Calculated properties

Task: estimate the DFT-PBE result for NbOS [Cmmm] (on the lattice of NbOSe).
Answer: mean distance to the nearest neighbour 2.216 Å and mean distance from the S site to its 3 nearest neighbours 2.564 Å

Task: estimate the PET-OMat-S (machine-learned potential) result for Ag3Cu3Sn2 [Amm2] (+1.6% biaxial strain in the (001) plane).
Answer: energy relative to the unstrained cell 1.738 meV/atom and mean in-plane stress, positive in tension 0.730 GPa

Task: estimate the DFT-PBE result for Zr₁₀Al₃As₃ [P6̄2m].
Answer: density of states within about 0.4 eV of the Fermi level 0.604 states/eV per atom

Task: estimate the GFN1-xTB (tight binding) result for GeTi₃O₈ [R3m] (+3.6% biaxial strain in the (0001) plane).
Answer: volume 21.8 Å³ per atom

Task: estimate the DFT (r2SCAN) result for Sr₂MnAl₃O₈ [P2₁].
Answer: largest spin moment on one atom 3.600 μB

Q: What does PBE+D3(BJ) give for MoReS₂Se₂ [Cm] (-1.6% uniaxial strain along [010])?
A: The longest distance from Mo to its first shell of neighbours is 2.566 Å and the mean transverse strain is 0.401 %.

Q: What does SCAN give for BAl₃N₄ [Cm]?
A: The volume is 9.2 Å³ per atom.

In the lab, ZrCo2 (Fd-3m) shows a volume of 13.89 Å³/atom (diffraction).
Task: estimate the DFT-PBE result for C15 ZrCo₂ [Fd3̄m] (spins alternating (001) planes).
Answer: volume 13.6 Å³ per atom

Q: What does revPBE give for B₂Te₅ [I4/m]?
A: The hole mass (harmonic mean over directions) is 0.348 m_e.

Q: What does r2SCAN+rVV10 give for Hf2NP [R-3m]?
A: The density of states within about 0.2 eV of the Fermi level is 0.196 states/eV per atom and the mean Fermi velocity is 4.336 10⁵ m/s.

Q: What does SCAN give for GaNbO₂Se₂ [Cmmm] (remark: doubtful)?
A: The density of states within about 0.2 eV of the Fermi level is 0.075 states/eV per atom.

Q: What does DFT-PBEsol give for LiSbZr₂O₆ [C2/m]?
A: The mean electron mass is 0.79 electron masses.

Q: What does MACE-MPA-0 (machine-learned potential) give for NaAg₄Br₅ [C2/m] (+1.6% biaxial strain in the (001) plane)?
A: The energy relative to the unstrained cell is 1.536 meV/atom and the mean in-plane stress, positive in tension is 0.579 GPa.

Q: What does DFT-PBEsol give for Ti₂SiGe [C2/m]?
A: The shortest distance from Ge to its first shell of neighbours is 2.616 Å and the longest distance from Ge to its first shell of neighbours is 2.879 Å.

Q: What does DFT-PBEsol give for Lu₆ZnPbC₂ [P4/mmm]?
A: The energy of formation is -0.52 eV per atom.

Q: What does DFT (LDA) give for B2 ZrPd [Pm-3m] (remark: without LO-TO splitting)?
A: The top optical phonon is 155 cm⁻¹.